When In$_3$Ga$_2$As$_5$ [I$\bar{4}$m2] (biaxially strained by -0.5% in the (100) plane) is calculated with DFT-PBE, the V/N is 27.0 Å^3/atom. When Li$_6$MgCl$_8$ Suzuki phase is calculated with MS2, the V/N is 17.7 Å^3/atom. Measurements on unstrained LiC (Immm) find a volume of 11.99 Å³/atom (diffraction). We ran PET-OMat-S (machine-learned potential) on LiC [Immm] (+3% biaxial strain in the (010) plane) and found that its V/N is 12.4 Å^3/atom. In the lab, NiWO4 (P2/c) shows a volume of 10.65 Å³/atom (diffraction). When wolframite nickel tungsten oxide (↑↓↑↓ spin stacking of (001) planes) is calculated with DFT-r2SCAN, the V/N is 10.6 Å^3/atom. We ran DFT (LDA) on ZnGa$_2$As$_2$ [Cmmm] and found that its V/N is 18.0 Å^3/atom. When GeSi$_5$N$_8$ [R$\bar{3}$m] (biaxially strained by -0.75% in the (0001) plane) is calculated with GFN1-xTB (tight binding), the V/N is 9.1 Å^3/atom. We ran MACE-MPA-0 (machine-learned potential) on GaAlNSb [Pmc21] (remark: doubtful: it relaxed to a cell whose proportions differ from the given one's by over 8%) and found that its V/N is 18.6 Å^3/atom. We ran PBE+D3 on InGaAs$_2$ [P3m1] and found that its V/N is 26.4 Å^3/atom. When HfZr$_3$O$_8$ [I$\bar{4}$2m] (biaxially strained by -1.6% in the (110) plane) is calculated with DFT-PBE, the V/N is 11.2 Å^3/atom. When AuB$_3$P$_3$ [Pm] is calculated with GFN1-xTB (tight binding), the V/N is 17.2 Å^3/atom. We ran DFT-PBEsol on Sr$_3$MgCoO$_6$ [R$\bar{3}$c] (spin-paired calculation) and found that its V/N is 12.6 Å^3/atom. Experimentally, unstrained CuGaSe2 (I-42d) has a volume of 21.76 Å³/atom (293 K, diffraction). When chalcopyrite CGSe [I$\bar{4}$2d] (biaxially strained by +1.6% in the (001) plane) is calculated with DFT-PBEsol, the V/N is 22.0 Å^3/atom. When Ti$_2$VCN$_2$ [Imm2] is calculated with DFT-PBEsol, the V/N is 9.2 Å^3/atom. When GeSiO$_4$ [Cmmm] (biaxially strained by +1% in the (001) plane) is calculated with rigid-ion Morse (force field), the V/N is 9.0 Å^3/atom. We ran DFT-r2SCAN on Hg2SeTe [P3m1] and found that its V/N is 32.7 Å^3/atom. Experiment gives Mn3Sn (P63/mmc) a volume of 15.77 Å³/atom (diffraction). We ran CHGNet 0.3.0 (machine-learned potential) on Mn3Sn [P63/mmc] and found that its V/N is 14.9 Å^3/atom. We ran DFT-PBEsol on In$_4$AlP$_2$As$_3$ [I$\bar{4}$m2] and found that its V/N is 25.9 Å^3/atom. When Al2O3 (C2/m) is measured, the volume is 9.37 Å³/atom (diffraction). We ran MACE-MPA-0 (machine-learned potential) on θ-aluminum(III) oxide and found that its V/N is 9.7 Å^3/atom. When In5AlN6 [P3m1] (-0.75% biaxial strain in the (0001) plane) is calculated with DFT-PBE, the V/N is 14.9 Å^3/atom. We ran PBE+U on SrMnV$_3$O$_{10}$ [P$\bar{1}$] and found that its V/N is 13.4 Å^3/atom. We ran DFT (LDA) on Ti$_6$AlSiC$_4$ [P$\bar{6}$m2] and found that its V/N is 11.8 Å^3/atom. We ran PET-MAD-S 1.6 (machine-learned potential) on Ni$_2$SO [P4/mmm] and found that its V/N is 10.8 Å^3/atom. When Li$_2$AuP [Cmcm] is calculated with PBE+D3, the V/N is 15.8 Å^3/atom. Experimentally, SrZrO3 (Pnma) has a volume of 13.79 Å³/atom (diffraction). When strontium zirconium trioxide [P4mm] is calculated with MACE-MPA-0 (machine-learned potential), the V/N is 14.9 Å^3/atom. We ran DFT-PBEsol on SrAg$_2$ZrSn$_2$ [R3m] (biaxially strained by -0.8% in the (0001) plane) and found that its V/N is 24.7 Å^3/atom. We ran PET-OMat-S (machine-learned potential) on half-Heusler TiCoAs [F-43m] and found that its V/N is 14.7 Å^3/atom. When In$_4$Se$_3$S [P$\bar{6}$m2] is calculated with PBE+D3(BJ), the V/N is 28.4 Å^3/atom. When SnGeSi$_2$O$_8$ [Pm] (uniaxial [001] strain of +0.8%) is calculated with DFT-r2SCAN, the V/N is 9.2 Å^3/atom. We ran PET-OMAD-S+D3(BJ) (machine-learned potential) on In3GaSe3S [P3m1] (-2.4% biaxial strain in the (0001) plane) and found that its V/N is 24.7 Å^3/atom. We ran DFT-r2SCAN on PbCdSeTe [R3m] (P = 6 GPa) and found that its V/N is 26.2 Å^3/atom. We ran DFT-PBEsol on Li7NbO6 [R3] (+1% biaxial strain in the (10-10) plane) and found that its V/N is 9.3 Å^3/atom. Measurements on CuCl (P63mc) find a volume of 21.25 Å³/atom (diffraction). We ran PW91 on wurtzite CuCl [P63mc] and found that its V/N is 20.4 Å^3/atom.